Calculated properties

According to PBEsol, rock-salt neodymium nitride has a lattice constant a of 5.110 angstrom. Experimentally, it has a = 5.14 Å (NaCl type).

According to HSE06, rock-salt strontium oxide has a calculated min. direct gap of 4.89 eV. Experimentally, SrO (Fm-3m) has a smallest direct gap of 5.79 eV (NaCl structure, 2 K, at X).

According to MS2, O12Rb2Se4Zn3 (P21/c, monoclinic) has a calculated band-gap energy of 4.42 eV.

According to r2SCAN, Ti2Ag (I4/mmm) has a lattice constant a of 2.934 angstrom and a unit-cell parameter c of 11.911 angstrom. As measured, it has a = 2.95 Å (MoSi2 type (C11b)).

At the revTPSS level, B2 cobalt aluminide shows a lattice constant a of 2.821 angstrom. Measurements on CoAl (Pm-3m) find a = 2.85 Å (CsCl type).

At the PBE0 level, alpha-Na2B4O7 (P-1) shows a calculated band-gap energy of 7.13 eV.

According to HSEsol, zircon lutetium orthovanadate has a calculated min. direct gap of 4.58 eV. As measured, it has a band gap of 3.87 eV (luminescence excitation spectra).

At the vdW-DF-cx level, hexagonal close-packed osmium shows an elastic stiffness coefficient c33 of 880 GPa, an elastic stiffness coefficient c44 of 270 GPa and an elastic stiffness coefficient c66 of 272 GPa. In the lab, it shows a C33 of 819.9 GPa (single crystal, 300 K), a C44 of 259.2 GPa (single crystal, 300 K) and a C66 of 268 GPa (single crystal).

According to r2SCANh, Zr3Al (Pm-3m) has a lattice constant a of 4.372 angstrom. In the lab, it shows a = 4.392 Å (diffraction).

According to RPBE, rock-salt ytterbium monosulfide has an elastic stiffness coefficient c33 of 135 GPa, an elastic stiffness coefficient c44 of 36.1 GPa and an elastic stiffness coefficient c66 of 36.1 GPa.

According to r2SCAN+D3, hexagonal GaMnPt has a formation energy from the elements of -0.66 eV atom⁻¹.

According to LAK, alpha-aluminum oxide has a cell volume per atom of 8.6 A^3/atom. Experimentally, it has a volume of 8.50 Å³/atom (diffraction).

At the vdW-DF-cx level, Ba3Ho2P4S16 (Pbcn, orthorhombic) (remark: 4f levels left out) shows a calculated min. direct gap of 2.27 eV.

According to revTPSS, rock-salt barium selenide has an elastic stiffness coefficient c33 of 87.6 GPa, an elastic stiffness coefficient c44 of 15.4 GPa and an elastic stiffness coefficient c66 of 15.4 GPa.

At the rVV10 level, cubic spinel zinc gallate shows a bulk modulus K of 168 GPa. Experimentally, it has a bulk modulus of 233 GPa (spinel).

At the HSEsol level, B2 nitinol (Pm-3m, cubic) shows a formation energy from the elements of -0.40 eV atom⁻¹. In the lab, it shows a formation enthalpy of -15.9 kcal/mol (CsCl type, 298 K).

According to HSE06+D3, langasite-type CTGS has a low-frequency dielectric constant of 24.0. Experimentally, Ca3Ga3TaSi2O14 (P321) has a static permittivity of 17.2 (langasite type, single crystal, along a, 290 K).

At the PBEsol level, Ca2CuO3 (Immm) shows a bulk modulus K of 123 GPa.

According to HSE06, changed by as much as spin-orbit coupling changes the semilocal one, chalcopyrite silver gallium telluride (on the r2SCAN+rVV10 structure) has a calculated band-gap energy of 1.07 eV. Measurements on AgGaTe2 (I-42d) find a band gap of 1.32 eV (chalcopyrite, direct).

At the vdW-DF-cx level, dolomite calcium magnesium carbonate shows an elastic stiffness coefficient c33 of 108 GPa, an elastic stiffness coefficient c44 of 41.2 GPa and an elastic stiffness coefficient c66 of 66.9 GPa. As measured, it has a C33 of 113 GPa (dolomite, 298 K) and a C44 of 39.8 GPa (dolomite, 298 K).

According to r2SCAN+U, CaMn2O4 (Pbcm) has a cell volume per atom of 10.9 A^3/atom. Experimentally, it has a volume of 10.89 Å³/atom (293 K, diffraction).

At the PBE level, rhodium silicide (P21/c, monoclinic) shows a lattice constant a of 4.609 angstrom, a unit cell dimension b of 4.597 angstrom, a unit-cell parameter c of 5.613 angstrom and a unit-cell angle β of 115.24 deg. As measured, it has a = 4.589, b = 4.573, c = 5.524 Å (powder, on the paper's own axes).

At the HSE06, corrected for spin-orbit coupling level, 8H hexagonal perovskite Ba4LiO12Ta3 shows a formation energy from the elements of -3.06 eV atom⁻¹.

According to rev-vdW-DF2, chalcostibite copper antimony disulfide has a cell volume per atom of 20.9 A^3/atom. Experimentally, it has a volume of 20.69 Å³/atom (diffraction).